{"formula": "MgZn5O6", "sg": "Pmn21", "xc": "HSE", "calculated energy gap [eV]": 2.92}
{"formula": "CsRbKSnBS5", "sg": "P-1", "xc": "r2SCAN+rVV10", "average surface energy γ_avg of the Wulff particle [J m⁻²]": 0.24, "relative area of the most exposed facet family in the Wulff construction [%]": 34, "flatness of the equilibrium crystal shape": 1.3, "elongation of the equilibrium crystal habit": 1.1, "sphericity (Wulff construction)": 0.87, "energy of formation of a 5 nm nanocrystal [eV atom⁻¹]": -1.019}
{"formula": "Y4Mg3Si2", "sg": "Amm2", "xc": "r²SCAN", "atomic volume [Å3/atom]": 25.4}
{"formula": "BeCdS2", "sg": "#33", "case": "substitutional Li impurity at the Be site", "xc": "the study of a defect (r2SCAN+rVV10, against HSE06's band edges, with one trapped carrier's self-interaction removed)", "defect formation enthalpy at mid-gap E_F under the growth conditions most favourable to the defect [eV]": 0.06}
{"formula": "Zr3TlC2", "sg": "P63/mmc", "xc": "r²SCAN", "volumetric mass density [g/cm3]": 8.31, "energy relative to competing phases [meV atom⁻¹]": -15, "cohesive energy per atom [eV atom⁻¹]": 6.60, "density of states at the Fermi level [per eV per atom]": 0.26}
{"formula": "NiCu2Ge", "sg": "#59", "case": "(201) face, treated as non-magnetic", "xc": "r²SCAN", "surface formation energy [J m⁻²]": 1.22}
{"formula": "ordered Mg0.5Hg0.5SiP2", "sg": "#82", "xc": "DD-r2SCANH with spin-orbit coupling", "E_g^dir − E_g (DD-r2SCANH) [eV]": 0.02}
{"formula": "Al4AgNa3O8", "sg": "#81", "xc": "r²SCAN", "energy gain upon hole self-trapping [eV]": 0.88, "position of the hole polaron level relative to the valence band edge [eV]": 1.99}
{"formula": "AlNb2Sc2C2Cl", "sg": "#187", "xc": "r²SCAN", "atomic volume [Å3/atom]": 14.9}
{"formula": "NbS2I2", "sg": "#12", "xc": "r2SCAN+D4", "total magnetic moment per atom [μB per atom]": 0.00}
{"formula": "Sr8Mn2FeN8", "sg": "C2/m", "xc": "r²SCAN", "formation enthalpy [eV atom⁻¹]": -0.85}
{"formula": "K7CuTa8O24", "sg": "P4mm", "xc": "r²SCAN", "total magnetic moment per atom [μB per atom]": 0.00}
{"formula": "LaTaO4", "sg": "I41/a", "xc": "r²SCAN", "atomic volume [Å3/atom]": 14.2, "expt.": "LaTaO4 (Cmc21): volume = 13.70 Å³/atom (diffraction)"}
{"formula": "AlBiBa2S5", "sg": "#62", "case": "start: r²SCAN", "xc": "GW (G0W0@r2SCAN)", "calculated energy gap [eV]": 3.84}
{"formula": "Ti3ON3", "sg": "#217", "case": "(100) face", "xc": "r²SCAN", "r²SCAN ΔE_ads(F) [eV]": -1.49}
{"formula": "GaTa2N", "sg": "#194", "xc": "r²SCAN", "atomic volume [Å3/atom]": 13.6}
{"formula": "Li2GeI2Br2", "sg": "#166", "xc": "HSE06+D3", "total magnetic moment per atom [μB per atom]": 0.00}
{"formula": "Ni3S8", "sg": "R-3", "xc": "r²SCAN", "formation enthalpy [eV atom⁻¹]": -0.30}
{"formula": "ordered Ba0.5Sr0.5SnS2", "sg": "#7", "xc": "r2SCANh", "formation enthalpy [eV atom⁻¹]": -1.50}
{"formula": "B8 BaO", "xc": "r²SCAN", "incompressibility [GPa]": 75, "expt.": "BaO (Fm-3m): bulk modulus = 72 GPa (powder)"}
{"formula": "MoS", "sg": "#176", "xc": "r2SCAN+D4", "formation enthalpy [eV atom⁻¹]": -0.60}
{"formula": "Zr4O", "sg": "P63/mmc", "xc": "r²SCAN", "total magnetic moment per atom [μB per atom]": 0.00}
{"formula": "ε-TiO", "xc": "GGA-PBEsol", "volumetric mass density [g/cm3]": 5.27, "energy relative to competing phases [meV atom⁻¹]": -73, "density of states at the Fermi level [per eV per atom]": 0.11, "expt.": "TiO (cubic, Fm-3m): density = 4.95 g/cm³ (298 K)"}
{"formula": "CoTi2", "sg": "#227", "xc": "GGA-PBEsol", "shear modulus [GPa]": 37, "elastic modulus [GPa]": 102}